Relaxed structures from a DFT study of interstitial Fe in TeO2 (P41212)

They can include metastable forms and reference structures, such as a clean host or a free molecule. Learned potentials proposed many of the starting structures, and made any amorphous part.

A periodic cell (FeO32Te16, charge +3, net moment 5 μB), relaxed in DD-RSH-CAM:
49
Lattice="-9.6885 0 0 0 -9.6885 0 -4.8443 -4.8443 7.7035" pbc="T T T"
O -3.006 -1.141 0.545
O -8.098 -6.041 0.615
O -8.017 -1.041 0.621
O -3.291 -6.173 0.818
Fe -5.018 -6.938 1.01
O -4.2 -3.398 1.314
O -4.214 -8.593 1.367
O -9.289 -8.437 1.409
O -9.025 -3.513 1.354
Te -7.836 -7.303 1.93
Te -7.495 -2.249 1.915
Te -2.552 -2.276 1.991
Te -2.247 -7.037 2.133
O -5.809 -5.841 2.374
O -10.987 -10.464 2.512
O -6.156 -10.429 2.459
O -10.981 -5.412 2.509
O -3.705 -11.461 3.329
O -8.572 -11.483 3.367
O -8.696 -6.608 3.379
O -3.495 -6.702 3.452
Te -5.037 -9.923 3.828
Te -4.891 -5.03 3.801
Te -9.825 -9.936 3.855
Te -9.866 -4.916 3.984
O -6.541 -8.549 4.338
O -6.493 -3.857 4.273
O -11.378 -8.494 4.353
O -11.354 -3.616 4.493
O -5.595 -11.059 5.194
O -5.37 -6.134 5.196
O -10.381 -10.899 5.327
O -10.5 -6.067 5.253
Te -7.029 -12.39 5.656
Te -12.071 -7.411 5.664
Te -6.985 -7.367 5.676
Te -11.946 -12.178 5.845
O -8.379 -8.835 6.25
O -13.179 -9.028 6.32
O -8.464 -4.298 6.266
O -13.154 -4.081 6.418
O -5.982 -12.912 7.07
O -5.918 -7.917 7.088
O -10.878 -7.83 7.106
O -10.794 -12.615 7.28
Te -9.615 -9.163 7.544
Te -14.396 -14.435 7.612
Te -14.398 -9.444 7.663
Te -9.401 -4.988 7.688

A periodic cell (FeO32Te16, charge +2, net moment 4 μB), relaxed in DD-RSH-CAM with forces of up to 0.14 eV/Å left:
49
Lattice="-9.6885 0 0 0 -9.6885 0 -4.8443 -4.8443 7.7035" pbc="T T T"
O -2.975 -1.202 0.499
O -8.126 -6.08 0.585
O -8.032 -1.117 0.572
O -3.303 -6.098 0.713
Fe -5.148 -6.945 1.176
O -4.055 -8.608 1.346
O -4.18 -3.427 1.332
O -9.215 -8.493 1.428
O -8.995 -3.565 1.375
Te -7.819 -7.283 1.939
Te -7.483 -2.253 1.924
Te -2.349 -7.013 2.021
Te -2.56 -2.285 1.981
O -11.001 -10.451 2.517
O -6.179 -10.389 2.457
O -5.969 -5.687 2.474
O -11.031 -5.391 2.483
O -8.581 -11.479 3.344
O -3.734 -11.449 3.298
O -3.605 -6.7 3.341
O -8.762 -6.631 3.351
Te -5.031 -9.907 3.817
Te -4.929 -4.986 3.838
Te -9.853 -9.922 3.864
Te -9.904 -4.926 3.925
O -6.527 -8.493 4.333
O -6.494 -3.77 4.312
O -11.38 -8.533 4.378
O -11.383 -3.632 4.46
O -5.596 -10.999 5.205
O -10.5 -6.062 5.231
O -10.361 -10.937 5.319
O -5.387 -6.078 5.256
Te -7.05 -12.36 5.713
Te -12.017 -7.429 5.699
Te -6.986 -7.361 5.708
Te -11.903 -12.235 5.877
O -8.355 -4.287 6.245
O -13.153 -9.034 6.346
O -8.33 -8.853 6.283
O -13.173 -4.117 6.405
O -5.953 -12.871 7.103
O -5.884 -7.905 7.096
O -10.815 -7.835 7.103
O -10.749 -12.765 7.245
Te -14.398 -14.448 7.619
Te -9.565 -9.234 7.574
Te -14.389 -9.458 7.659
Te -9.343 -4.924 7.672

A periodic cell (FeO32Te16, charge +1, net moment 3 μB), relaxed in DD-RSH-CAM with forces of up to 0.14 eV/Å left:
49
Lattice="-9.6885 0 0 0 -9.6885 0 -4.8443 -4.8443 7.7035" pbc="T T T"
Te -9.453 -4.711 0.022
O -8.039 -1.165 0.533
O -2.975 -1.188 0.508
O -8.208 -6.158 0.709
O -3.376 -6.105 0.728
Fe -5.319 -6.992 1.132
O -4.099 -8.595 1.336
O -4.161 -3.453 1.333
O -9.25 -8.562 1.352
O -8.955 -3.613 1.435
Te -7.474 -2.259 1.909
Te -2.386 -6.998 2.013
Te -2.56 -2.291 1.991
Te -7.843 -7.397 2.105
O -5.903 -5.645 2.433
O -10.98 -5.425 2.43
O -11.025 -10.455 2.534
O -6.215 -10.341 2.459
O -3.785 -11.435 3.247
O -8.578 -11.473 3.325
O -3.555 -6.651 3.403
O -8.571 -6.255 3.477
Te -5.042 -9.891 3.813
Te -4.899 -4.973 3.818
Te -9.853 -9.926 3.862
Te -9.885 -4.877 3.892
O -6.51 -3.772 4.284
O -11.338 -8.499 4.382
O -6.472 -8.516 4.404
O -11.551 -3.548 4.375
O -5.588 -11.026 5.178
O -5.395 -6.08 5.22
O -10.582 -5.98 5.202
O -10.39 -10.937 5.303
Te -7.062 -12.364 5.681
Te -11.985 -7.402 5.71
Te -6.94 -7.366 5.767
Te -11.978 -12.244 5.858
O -8.341 -4.304 6.239
O -8.296 -8.904 6.305
O -13.193 -4.163 6.348
O -13.035 -9.087 6.454
O -5.96 -12.885 7.059
O -5.829 -7.899 7.13
O -10.735 -7.771 7.081
O -10.756 -12.814 7.157
Te -9.565 -9.255 7.575
Te -14.428 -4.796 7.564
Te -9.345 -4.929 7.66

A periodic cell (FeO32Te16, net moment 4 μB), relaxed in DD-RSH-CAM with forces of up to 0.16 eV/Å left:
49
Lattice="-9.6885 0 0 0 -9.6885 0 -4.8443 -4.8443 7.7035" pbc="T T T"
Te -4.658 -4.782 0.039
Te -4.761 -9.403 0.057
Te -9.407 -4.724 0.085
O -7.555 -1.439 0.455
O -3.038 -6.001 0.564
O -8.045 -6.002 0.671
O -3.439 -1.143 0.77
O -4.223 -8.267 1.419
O -4.117 -3.662 1.401
O -8.939 -3.546 1.429
O -8.715 -8.466 1.623
Te -2.603 -7.048 2.028
Te -7.317 -2.379 1.992
Te -2.621 -2.246 1.992
Te -7.476 -7.155 2.066
O -11.026 -10.4 2.461
O -6.073 -10.436 2.541
O -10.894 -5.577 2.49
O -6.078 -5.348 2.503
O -8.516 -11.368 3.23
O -3.703 -11.511 3.442
O -3.698 -6.389 3.366
O -8.501 -6.549 3.496
Te -9.788 -9.854 3.75
Te -4.93 -4.756 3.771
Te -4.998 -9.886 3.919
Te -9.818 -4.987 3.887
O -11.238 -3.48 4.177
O -11.402 -8.488 4.35
O -6.539 -8.55 4.395
O -6.66 -3.565 4.363
O -10.189 -10.879 5.216
O -5.562 -10.937 5.333
O -10.447 -5.994 5.302
O -5.514 -5.807 5.263
Te -11.978 -12.203 5.594
Te -7.193 -12.181 5.751
Te -7.252 -7.631 5.829
Te -11.876 -7.492 5.823
O -13.198 -3.912 5.854
O -8.254 -9.158 6.39
O -13.135 -9.046 6.405
O -8.495 -4.006 6.372
O -6.021 -12.955 7.006
O -10.614 -8.095 7.047
O -11.046 -12.896 7.123
O -5.919 -7.861 7.083
Te -5.757 -5.215 7.133
Fe -12.965 -14.194 7.664

A periodic cell (FeO32Te16, charge -1, net moment 5 μB), relaxed in DD-RSH-CAM with forces of up to 0.13 eV/Å left:
49
Lattice="-9.6885 0 0 0 -9.6885 0 -4.8443 -4.8443 7.7035" pbc="T T T"
Te -9.409 -4.748 0.025
Fe -8.429 -9.471 0.178
Te -1.287 -9.324 0.318
O -7.79 -1.493 0.428
O -3.001 -6.141 0.516
O -8.033 -6.107 0.613
O -3.597 -1.295 0.71
O -4.257 -8.389 1.444
O -4.055 -3.792 1.452
O -8.905 -3.682 1.462
O -8.25 -8.547 1.72
Te -2.75 -2.36 1.949
Te -7.369 -2.425 1.982
Te -2.681 -7.122 2.053
Te -7.223 -7.004 2.056
O -6.134 -10.399 2.44
O -6.191 -5.134 2.426
O -11.084 -10.413 2.521
O -10.873 -5.649 2.473
O -8.581 -11.382 3.175
O -3.894 -6.311 3.275
O -3.809 -11.569 3.387
O -8.396 -6.528 3.435
Te -9.832 -9.843 3.783
Te -5.031 -9.842 3.784
Te -9.779 -5.055 3.842
Te -5.061 -4.813 3.839
O -11.266 -3.57 4.233
O -6.844 -3.491 4.206
O -6.442 -8.417 4.341
O -11.361 -8.548 4.417
O -10.23 -10.903 5.218
O -5.687 -10.832 5.185
O -5.667 -5.946 5.182
O -10.37 -6.095 5.257
Te -7.237 -12.093 5.629
Te -11.927 -12.297 5.675
Te -6.938 -7.364 5.803
Te -11.848 -7.503 5.854
O -12.911 -4.152 6.163
O -13.058 -9.087 6.407
O -8.211 -9.053 6.387
O -8.429 -4.044 6.374
O -5.847 -12.781 6.629
O -10.778 -12.654 7.132
O -10.639 -8.062 7.139
O -5.75 -7.959 7.078
Te -9.41 -9.625 7.643
Te -9.643 -14.244 7.677

A periodic cell (FeO32Te16, charge -2, net moment 4 μB), relaxed in DD-RSH-CAM:
49
Lattice="-9.6885 0 0 0 -9.6885 0 -4.8443 -4.8443 7.7035" pbc="T T T"
Te -9.472 -9.536 0.024
Te -4.619 -4.796 0.007
O -5.698 -7.972 0.139
Te -9.404 -4.719 0.051
Te -4.584 -9.462 0.154
O -2.896 -1.309 0.317
O -7.828 -1.256 0.418
O -3.268 -6.212 0.591
O -8.306 -6.205 0.864
O -4.025 -3.701 1.332
O -8.913 -3.581 1.418
O -3.686 -8.722 1.621
Te -2.56 -2.284 1.826
Te -7.357 -2.231 1.901
O -9.306 -8.817 1.976
Te -2.516 -7.114 2.037
O -6.26 -5.132 2.152
O -6.256 -10.267 2.431
Te -7.28 -6.626 2.529
O -11.055 -5.315 2.488
O -11.134 -10.499 2.738
O -4.033 -11.421 2.81
O -8.58 -11.397 3.192
O -3.695 -6.581 3.34
Te -9.697 -9.719 3.617
O -8.686 -6.133 3.615
Te -5.021 -9.93 3.788
Te -10.127 -4.641 3.924
Te -4.941 -4.908 3.976
O -11.728 -3.381 4.184
O -11.268 -8.303 4.269
O -6.11 -6.365 4.279
O -6.666 -8.842 4.471
O -6.589 -3.773 4.519
O -5.42 -11.151 5.12
Te -12.102 -11.498 5.258
O -10.325 -10.879 5.315
O -10.738 -5.727 5.314
O -4.289 -5.124 5.688
Te -7.111 -7.674 5.841
Te -11.811 -7.386 5.777
Te -7.087 -12.289 5.859
O -8.409 -13.708 6.412
O -8.065 -9.232 6.537
O -12.878 -9.239 6.558
O -10.461 -7.911 6.922
O -5.609 -7.91 6.863
O -5.964 -12.748 7.239
Fe -12.379 -12.635 7.589

A periodic cell (FeO32Te16, charge -3, net moment 1 μB), relaxed in DD-RSH-CAM with forces of up to 0.19 eV/Å left:
49
Lattice="-9.6885 0 0 0 -9.6885 0 -4.8443 -4.8443 7.7035" pbc="T T T"
Te -9.718 -9.677 0.116
O -7.98 -1.464 0.532
O -3.14 -1.105 0.533
Fe -7.839 -7.974 0.629
Te -5.769 -9.437 0.754
O -3.121 -5.928 0.797
O -8.904 -3.917 1.291
O -4.202 -3.499 1.309
O -4.676 -8.15 1.541
O -6.298 -5.111 1.495
O -9.307 -8.708 1.723
Te -7.568 -2.689 1.826
Te -2.639 -2.272 1.793
Te -2.447 -7.046 2.093
Te -6.569 -6.69 2.47
O -10.683 -5.862 2.461
O -6.039 -10.287 2.585
O -11.051 -10.491 2.684
O -8.589 -11.637 3.206
O -3.778 -11.469 3.221
O -8.154 -6.326 3.506
O -3.36 -6.497 3.602
Te -9.701 -9.947 3.77
Te -4.825 -9.773 3.946
Te -9.626 -5.02 3.9
Te -4.764 -4.732 4.137
O -11.183 -3.594 4.142
O -11.254 -8.577 4.43
O -6.354 -3.565 4.354
O -6.354 -8.458 4.55
O -10.158 -11.026 5.236
O -10.313 -6.147 5.191
Te -11.939 -12.093 5.333
O -5.35 -10.819 5.329
O -3.71 -3.853 5.366
O -5.352 -5.856 5.46
Te -11.864 -7.42 5.726
Te -7.332 -12.553 5.802
O -8.543 -4.218 5.771
Te -7.09 -7.366 5.913
O -13.313 -8.886 6.202
O -8.31 -8.829 6.364
O -11.277 -12.769 6.928
O -6.248 -13.076 7.222
O -10.848 -8.067 7.152
O -5.972 -7.803 7.269
Te -4.736 -9.754 7.437
O -13.266 -11.151 7.609
Te -9.542 -9.517 7.69

A periodic cell (FeO32Te16, charge -3, net moment 3 μB), relaxed in DD-RSH-CAM with forces of up to 0.16 eV/Å left:
49
Lattice="-9.6885 0 0 0 -9.6885 0 -4.8443 -4.8443 7.7035" pbc="T T T"
Te -4.742 -4.676 0.018
Te -0.122 -0.145 0.101
O -8.029 -1.448 0.429
Te -5.536 -9.407 0.552
Fe -8.002 -7.956 0.676
O -3.082 -5.819 0.839
O -3.383 -0.871 0.782
O -8.863 -3.911 1.231
O -4.209 -3.421 1.25
O -4.626 -8.048 1.385
O -6.246 -5.084 1.559
Te -7.568 -2.64 1.743
O -9.379 -8.949 1.832
Te -2.701 -2.179 1.818
Te -2.42 -6.996 2.094
O -5.967 -10.263 2.465
Te -6.51 -6.703 2.516
O -10.586 -5.902 2.461
O -11.181 -10.541 2.891
O -8.643 -11.604 3.092
O -3.848 -11.573 3.3
O -3.305 -6.447 3.613
O -8.079 -6.322 3.591
Te -9.669 -9.941 3.731
Te -4.8 -9.854 3.88
Te -9.584 -5.004 3.91
O -11.16 -3.637 4.096
Te -4.741 -4.695 4.208
O -11.229 -8.546 4.445
O -6.367 -3.561 4.426
O -6.414 -8.494 4.482
O -10.062 -11.105 5.239
O -10.287 -6.117 5.207
Te -11.798 -12.088 5.322
O -5.362 -10.798 5.33
O -3.646 -3.849 5.412
O -5.323 -5.851 5.517
Te -11.87 -7.397 5.713
O -8.597 -4.182 5.815
Te -7.355 -12.531 5.856
Te -7.144 -7.47 5.859
O -13.34 -8.851 6.149
O -8.411 -8.852 6.299
O -11.208 -12.842 6.924
O -10.904 -8.07 7.181
O -6.056 -7.942 7.236
O -6.338 -13.099 7.295
Te -4.701 -9.772 7.391
O -13.13 -11.117 7.533

A periodic cell (FeO32Te16, charge +4, net moment 2 μB), relaxed in DD-RSH-CAM with forces of up to 0.12 eV/Å left:
49
Lattice="-9.6885 0 0 0 -9.6885 0 -4.8443 -4.8443 7.7035" pbc="T T T"
O -3.027 -1.221 0.447
O -8.201 -6.12 0.486
O -7.984 -1.209 0.497
O -3.1 -6.161 0.663
O -3.963 -8.596 1.24
O -4.109 -3.566 1.221
O -9.014 -3.584 1.348
O -9.206 -8.578 1.402
Fe -4.897 -7.04 1.398
Te -7.865 -7.266 1.883
Te -7.457 -2.322 1.859
Te -2.595 -2.337 1.915
O -5.971 -5.698 2.281
O -6.222 -10.432 2.418
Te -2.14 -7.225 2.388
O -11.063 -10.471 2.536
O -11.331 -5.466 2.898
O -3.898 -6.849 2.958
O -3.813 -11.547 3.205
O -8.927 -6.659 3.239
O -8.593 -11.539 3.311
Te -9.736 -10.038 3.743
Te -5.032 -4.914 3.724
Te -5.041 -9.976 3.764
Te -9.9 -4.902 4.05
O -11.569 -8.075 4.191
O -6.565 -3.783 4.206
O -6.496 -8.543 4.294
O -11.194 -3.531 4.669
O -5.393 -6.059 5.115
O -5.587 -11.073 5.161
O -10.35 -10.749 5.327
O -10.394 -6.019 5.425
Te -6.996 -7.379 5.626
Te -7.029 -12.366 5.678
Te -12.083 -7.215 5.799
Te -11.846 -12.127 6.024
O -8.34 -8.846 6.171
O -8.405 -4.296 6.167
O -13.135 -8.89 6.281
O -13.014 -13.736 6.49
O -5.915 -12.944 7.01
O -5.895 -7.845 7.048
O -10.848 -7.848 7.07
Te -9.602 -9.264 7.42
O -10.657 -12.502 7.461
Te -14.351 -4.757 7.547
Te -14.398 -9.393 7.572
Te -9.36 -4.95 7.61

A periodic cell (FeO32Te16, charge +4, net moment 6 μB), relaxed in DD-RSH-CAM with forces of up to 0.19 eV/Å left:
49
Lattice="-9.6885 0 0 0 -9.6885 0 -4.8443 -4.8443 7.7035" pbc="T T T"
O -3.009 -1.254 0.426
O -8.192 -6.116 0.489
O -7.992 -1.225 0.494
O -3.183 -6.229 0.627
O -4.077 -3.603 1.204
O -4.026 -8.65 1.313
Fe -4.914 -6.981 1.312
O -9.184 -8.582 1.402
O -9.024 -3.593 1.356
Te -7.863 -7.266 1.887
Te -7.466 -2.33 1.87
Te -2.585 -2.344 1.917
O -5.975 -5.668 2.326
O -6.256 -10.434 2.435
O -11.075 -10.464 2.535
Te -2.13 -7.243 2.452
O -11.253 -5.47 2.843
O -3.84 -6.799 3.021
O -3.833 -11.56 3.177
O -8.614 -11.557 3.312
O -8.904 -6.672 3.259
Te -9.741 -10.045 3.741
Te -5.048 -9.972 3.755
Te -5.012 -4.912 3.751
Te -9.878 -4.886 4.042
O -11.523 -8.088 4.226
O -6.551 -3.771 4.236
O -6.477 -8.522 4.287
O -11.218 -3.529 4.6
O -5.579 -11.054 5.17
O -5.39 -6.047 5.153
O -10.374 -10.75 5.32
O -10.408 -5.989 5.418
Te -6.983 -7.365 5.624
Te -7.021 -12.354 5.693
Te -12.09 -7.197 5.804
Te -11.878 -12.142 5.97
O -8.355 -8.848 6.14
O -8.392 -4.277 6.204
O -13.12 -8.877 6.297
O -13.036 -4.077 6.453
O -5.903 -12.926 7.03
O -5.897 -7.861 7.048
O -10.84 -7.807 7.078
O -10.696 -12.512 7.396
Te -9.616 -9.239 7.393
Te -14.36 -4.758 7.547
Te -14.392 -9.401 7.573
Te -9.337 -4.968 7.631

A periodic cell (FeO32Te16, net moment 2 μB), relaxed in DD-RSH-CAM with forces of up to 0.16 eV/Å left:
49
Lattice="-9.6885 0 0 0 -9.6885 0 -4.8443 -4.8443 7.7035" pbc="T T T"
Te -4.656 -9.501 0.042
Te -9.448 -4.694 0.04
Te -0.925 -9.476 0.09
O -7.825 -1.5 0.492
O -8.01 -5.992 0.582
O -3.087 -5.953 0.565
O -3.199 -1.154 0.656
O -4.18 -8.347 1.401
O -4.163 -3.578 1.385
O -8.738 -8.415 1.525
O -8.934 -3.638 1.479
Te -7.472 -7.093 2.001
Te -2.584 -7.035 1.969
Te -7.355 -2.436 1.979
Te -2.65 -2.373 1.985
O -6.102 -10.392 2.411
O -10.951 -10.527 2.532
O -10.916 -5.563 2.462
O -6.119 -5.371 2.467
O -8.438 -11.457 3.333
O -3.688 -6.499 3.333
O -3.745 -11.493 3.355
O -8.523 -6.507 3.429
Te -9.778 -9.887 3.829
Te -5.046 -9.837 3.809
Te -9.835 -4.995 3.869
Te -5.006 -4.948 3.852
O -11.362 -3.547 4.187
O -11.359 -8.558 4.372
O -6.553 -8.563 4.376
O -6.631 -3.681 4.469
O -5.612 -10.941 5.188
O -5.534 -6.147 5.162
O -10.165 -10.927 5.28
O -10.449 -6.023 5.268
Te -12.036 -12.242 5.609
Te -7.192 -12.116 5.669
Te -11.915 -7.507 5.786
Te -7.02 -7.431 5.782
O -13.322 -3.879 5.978
O -13.157 -9.037 6.362
O -8.278 -8.996 6.363
O -8.358 -4.063 6.427
O -11.046 -13.023 7.062
O -6.026 -12.55 7.115
O -10.709 -8.008 7.097
O -5.867 -7.904 7.146
Fe -12.751 -14.221 7.686
Te -9.478 -9.533 7.663

A periodic cell (FeO32Te16, net moment 6 μB), relaxed in DD-RSH-CAM with forces of up to 0.18 eV/Å left:
49
Lattice="-9.6885 0 0 0 -9.6885 0 -4.8443 -4.8443 7.7035" pbc="T T T"
Fe -8.098 -9.317 0.018
Te -9.409 -4.683 0.037
Te -4.66 -9.537 0.067
Te -1.068 -9.484 0.177
O -7.683 -1.389 0.435
O -3.069 -6.01 0.527
O -7.937 -5.927 0.6
O -3.409 -1.303 0.674
O -4.169 -8.384 1.424
O -4.156 -3.7 1.426
O -8.905 -3.541 1.411
O -8.509 -8.37 1.542
Te -7.301 -6.977 2.025
Te -2.595 -7.048 1.979
Te -7.324 -2.379 1.951
Te -2.703 -2.432 1.989
O -6.076 -10.375 2.426
O -10.995 -10.55 2.532
O -10.886 -5.576 2.46
O -6.159 -5.241 2.479
O -8.448 -11.415 3.268
O -3.728 -6.466 3.3
O -3.769 -11.56 3.385
O -8.444 -6.498 3.421
Te -9.811 -9.906 3.818
Te -5.028 -9.83 3.831
Te -9.794 -5.017 3.861
Te -5.031 -4.88 3.886
O -11.33 -3.576 4.213
O -11.367 -8.567 4.358
O -6.522 -8.548 4.375
O -6.645 -3.645 4.451
O -5.613 -10.916 5.207
O -10.392 -6.07 5.249
O -5.58 -6.11 5.152
O -10.201 -10.95 5.27
Te -12.051 -12.279 5.606
Te -7.187 -12.105 5.699
Te -11.886 -7.507 5.777
Te -7.02 -7.433 5.787
O -13.299 -3.984 5.943
O -13.16 -9.025 6.327
O -8.446 -13.695 6.416
O -8.28 -9.019 6.363
O -5.955 -12.572 7.037
O -11.198 -13.05 7.149
O -10.709 -8.049 7.102
O -5.869 -7.924 7.138
Te -9.476 -9.587 7.65

A periodic cell (FeO32Te16, charge -1, net moment 3 μB), relaxed in DD-RSH-CAM with forces of up to 0.13 eV/Å left:
49
Lattice="-9.6885 0 0 0 -9.6885 0 -4.8443 -4.8443 7.7035" pbc="T T T"
Te -4.764 -9.431 0.001
Te -9.431 -4.726 0.024
Fe -8.41 -9.429 0.11
Te -1.304 -9.257 0.322
O -7.693 -1.531 0.381
O -8.105 -6.117 0.623
O -3.029 -6.124 0.563
O -3.287 -1.229 0.669
O -4.055 -3.712 1.408
O -4.272 -8.394 1.478
O -8.919 -3.669 1.465
O -8.605 -8.512 1.751
Te -7.361 -2.422 1.94
Te -2.65 -2.372 1.976
Te -7.386 -7.099 2.056
Te -2.693 -7.107 2.092
O -6.102 -10.363 2.384
O -6.202 -5.269 2.433
O -11.024 -10.413 2.536
O -10.883 -5.637 2.488
O -8.52 -11.375 3.185
O -3.773 -11.526 3.347
O -3.882 -6.349 3.336
O -8.439 -6.532 3.487
Te -5.014 -9.818 3.747
Te -9.799 -9.849 3.829
Te -5.104 -4.846 3.843
Te -9.787 -5.025 3.85
O -11.255 -3.527 4.164
O -6.465 -8.433 4.318
O -6.824 -3.551 4.278
O -11.342 -8.526 4.425
O -5.678 -10.846 5.125
O -10.223 -10.929 5.245
O -5.697 -5.96 5.207
O -10.397 -6.009 5.296
Te -7.202 -12.063 5.625
Te -11.972 -12.363 5.65
Te -6.976 -7.393 5.782
Te -11.856 -7.485 5.865
O -12.981 -4.211 5.981
O -13.054 -9.078 6.428
O -8.188 -9.098 6.379
O -8.322 -13.734 6.491
O -5.822 -12.67 6.713
O -10.816 -12.81 7.096
O -10.597 -8.045 7.106
O -5.776 -7.932 7.071
Te -9.413 -9.608 7.649

A periodic cell (FeO32Te16, charge -4), relaxed in DD-RSH-CAM with forces of up to 0.16 eV/Å left:
49
Lattice="-9.6885 0 0 0 -9.6885 0 -4.8443 -4.8443 7.7035" pbc="T T T"
Te -9.293 -4.555 0.038
Te -4.579 -9.618 0.118
Te -4.66 -4.521 0.112
O -3.223 -6.048 0.556
O -3.281 -1.2 0.653
O -7.981 -0.722 0.747
Fe -6.587 -6.125 0.793
O -9.349 -2.873 0.974
O -7.798 -4.706 1.174
O -9.499 -8.284 1.259
O -4.064 -8.512 1.536
O -4.474 -3.782 1.808
Te -7.612 -2.236 1.765
Te -2.547 -7.152 1.875
Te -7.817 -7.835 2.149
Te -2.434 -2.449 2.114
O -10.706 -5.755 2.163
O -5.895 -10.537 2.436
O -11.05 -10.648 2.583
O -6.01 -5.992 2.687
O -8.512 -11.446 3.342
O -3.426 -6.521 3.368
O -3.61 -11.705 3.492
O -8.671 -6.895 3.527
O -11.154 -3.601 3.509
Te -9.843 -4.981 3.618
Te -4.799 -10.058 3.817
Te -4.981 -5.061 3.849
Te -9.707 -9.853 3.907
O -5.952 -8.402 4.235
O -6.638 -3.757 4.26
O -11.256 -8.41 4.463
O -10.617 -5.789 5.093
O -5.578 -11.051 5.188
O -8.185 -9.356 5.17
O -10.263 -10.839 5.35
O -5.436 -5.996 5.396
Te -7.121 -7.813 5.54
Te -7.158 -12.325 5.627
Te -11.955 -7.271 5.721
Te -11.802 -12.101 6.108
O -13.215 -8.82 6.235
O -8.443 -4.146 6.354
O -13.253 -13.687 6.456
O -6.076 -12.897 7.009
O -6.237 -8.528 6.976
O -10.875 -7.662 7.17
Te -4.832 -14.392 7.566
O -10.644 -12.555 7.554

A periodic cell (FeO32Te16, charge -4, net moment 4 μB), relaxed in DD-RSH-CAM with forces of up to 0.12 eV/Å left:
49
Lattice="-9.6885 0 0 0 -9.6885 0 -4.8443 -4.8443 7.7035" pbc="T T T"
Te -4.658 -9.512 0.09
Te -4.496 -4.371 0.126
O -3.11 -5.964 0.587
O -3.292 -0.965 0.653
O -7.998 -0.804 0.757
Fe -6.299 -6.267 1.022
O -9.299 -3.035 0.995
O -7.758 -4.955 1.058
O -9.375 -8.187 1.165
O -4.281 -8.285 1.461
Te -7.636 -2.293 1.786
Te -2.572 -7.135 1.914
O -4.378 -3.663 1.857
Te -2.427 -2.439 2.049
O -10.643 -5.92 2.16
Te -7.805 -8.142 2.331
O -5.891 -10.543 2.42
O -10.959 -10.665 2.49
O -5.991 -5.83 2.901
O -11.163 -3.671 3.28
O -8.516 -11.494 3.365
O -3.406 -6.44 3.398
O -3.507 -11.568 3.474
O -8.629 -6.984 3.593
Te -9.809 -5.059 3.563
Te -4.814 -10.017 3.799
Te -9.78 -9.907 3.896
Te -4.93 -4.935 4.027
O -6.116 -8.364 4.184
O -6.626 -3.713 4.34
O -11.308 -8.388 4.421
O -10.599 -5.775 5.061
O -5.55 -11.012 5.168
O -10.374 -10.93 5.286
O -8.266 -9.395 5.283
Te -7.215 -7.86 5.608
O -5.378 -5.886 5.557
Te -7.206 -12.274 5.676
Te -11.944 -7.272 5.73
Te -11.985 -12.207 5.901
O -13.176 -8.818 6.213
O -8.536 -4 6.309
O -13.304 -4.098 6.424
O -6.159 -8.573 6.92
O -6.127 -12.892 7.044
O -10.795 -7.666 7.134
O -10.871 -12.529 7.415
Te -4.896 -14.39 7.582
Te -14.086 -9.527 7.671
